BaSr3Au4Si4 [C2/m] was studied in DFT-LDA, where its cell volume per atom equals 24.0 Å^3/atom.
Within PET-OMat-S (machine-learned potential), Be3Hg2Zn3S8 [P3m1] is found to have an elastic stiffness constant C44 of 32.01 GPa, an isotropic Poisson ratio (VRH) of 0.293, a v_L (polycrystal) of 4.903 km s⁻¹, a v_t (polycrystal) of 2.655 km s⁻¹ and a θ_D from the mean sound velocity of 328.1 K.
CoSbTe [Pmn2_1] was studied in OFR2 (remark: doubtful: it includes the strain energy of another functional's geometry), where its formation energy equals -0.28 eV/atom.
LiHfRhPb [F-43m] was studied in DFT (PBEsol), where its cell volume per atom equals 16.8 Å^3/atom.
Ti2BiAs [R-3m] was studied in SCAN+rVV10, where its formation energy equals -0.59 eV/atom.
Co5Ni6Al [Immm] was studied in TM (remark: doubtful: it includes the strain energy of another functional's geometry), where its formation energy equals -0.11 eV/atom.
Within rev-vdW-DF2, V3Se4Te2 [P-6m2] is found to have a magnetic moment of 0.30 μB/atom.
CaTiSiGeO7 [P1] was studied in MACE-MPA-0+D3(BJ) (machine-learned potential), where its lowest zone-center optical phonon frequency (negative if imaginary) equals 107.2 cm^-1.
Within r²SCANh, AgAuGa2Se4 [I-4] (uniaxial [100] strain of +2.25%) (remark: doubtful: the step to a band edge, which was taken from another method's bands, may not hold here) is found to have a calculated VBM–CBM gap of 0.65 eV.
Within DFT (PBEsol), TiMnFePt [F-43m] is found to have a lowest zone-center optical phonon frequency (negative if imaginary) of 178.9 cm^-1.
C3H9In [P4_2/n] (under 3 GPa) was studied in PET-OMat-S+D3(BJ) (machine-learned potential), where its cell volume per atom equals 8.2 Å^3/atom. Measurements on C3H9In (P42/n) at ambient pressure find a volume of 10.27 Å³/atom (100 K, diffraction).
HfSnS4 [C2/m] (ε_biax = -3% in the (100) plane) was studied in DFT-LDA, where its near-Fermi-level density of states (DOS, window half-width ≈ 0.2 eV) equals 0.095 states/eV per atom.
SnPt2SSe5 [Cm] was studied in rev-vdW-DF2, where its formation energy equals -0.40 eV/atom.
Within SevenNet-l3i5 (machine-learned potential), CaLaZn [I4mm] is found to have a cell volume per atom of 30.9 Å^3/atom.
Within hybrid DFT (HSE06), In5Ga2ScN8 [P3m1] is found to have a calculated VBM–CBM gap of 1.32 eV.
SrGaSiH [P3m1] (ε_biax = +2.4% in the (10-10) plane) was studied in DFT (r2SCAN), where its cell volume per atom equals 19.5 Å^3/atom. When unstrained SrGaSiH (P3m1) is measured, the volume is 19.00 Å³/atom (diffraction).
Within DFT (r2SCAN), Be2Hf [P6/mmm] (uniaxial [11-20] strain of +2.25%) is found to have a near-Fermi-level density of states (DOS, window half-width ≈ 0.2 eV) of 0.491 states/eV per atom, a mean magnitude of the group velocity on the Fermi surface of 5.480 10⁵ m/s, an elastic strain energy of 4.739 meV per atom and an applied uniaxial stress (σ > 0 for tension) of 5.254 GPa.
Within optPBE-vdW, ZrVSe4 [P2/m] is found to have a calculated VBM–CBM gap of 0.00 eV.
C4H5N3O2 [P1] was studied in r²SCAN+D3(BJ), where its cell volume per atom equals 9.3 Å^3/atom. Experimentally, it has a volume of 9.69 Å³/atom (105 K, diffraction).
Within PET-OMat-S (machine-learned potential), Ti5Rh4Pt [P4/mmm] (remark: without LO-TO splitting) is found to have a highest optical phonon frequency at Γ of 275 cm^-1.
Within DFT (PBEsol), Li2MgSiS2Te2 [C2] is found to have an average Mg-site bond length (4 nearest neighbors) of 2.654 Å.
Within DFT (r2SCAN), Hf2Ag2ZnF14 [C2/m] (under 2.5 GPa) is found to have a cell volume per atom of 13.4 Å^3/atom.
Bi8Te3 [R-3m] was studied in DFT (PBEsol), where its cell volume per atom equals 34.0 Å^3/atom.
Rh8FeCo [Cmmm] was studied in DFT (PBEsol), where its cell volume per atom equals 13.0 Å^3/atom.
Pd2Si3Ge [Pn-3m] was studied in DFT (PBEsol), where its formation energy equals -0.26 eV/atom.
MgSn3 [Pm-3m] was studied in DFT (PBEsol), where its lowest zone-center optical phonon frequency (negative if imaginary) equals 42.50 cm^-1.
Be5Fe [F-43m] (uniaxial [001] strain of -3%) was studied in hybrid DFT (HSE06), where its near-Fermi-level density of states (DOS, window half-width ≈ 0.2 eV) equals 0.168 states/eV per atom, its spin polarisation near the Fermi level equals -43.66 % and its largest local spin magnetic moment μ_spin equals 2.500 μ_B.
MoMn2Ga [Fm-3m] was studied in DFT (r2SCAN) (remark: doubtful), where its formation energy equals -0.08 eV/atom.
Within hybrid DFT (HSE06), VC [Cmcm] (remark: doubtful: it includes the strain energy of another functional's geometry) is found to have a formation energy of -0.07 eV/atom. In the lab, VC (Fm-3m) shows a formation enthalpy of -100.9 kJ/mol, or -0.5229 eV/atom (298 K).
Within BEEF-vdW, KNaPuCl6 [Cm] (ε_biax = +3% in the (001) plane) is found to have a calculated VBM–CBM gap of 0.59 eV.
Within DFT (PBEsol), Pt3Cu7 [Amm2] (cell parameters taken from Pt3Au7) (remark: doubtful: a control may not isolate what it is meant to, or may not be quite as described) is found to have a near-Fermi-level density of states (DOS, window half-width ≈ 0.2 eV) of 0.465 states/eV per atom.
stannite Cu2CdSnSe4 [I-42m] (-2% uniaxial strain along [100]) was studied in vdW-DF, where its calculated VBM–CBM gap equals 0.00 eV. Measurements on unstrained Cu2CdSnSe4 (stannite, I-42m) find a band gap of 0.94 eV (direct).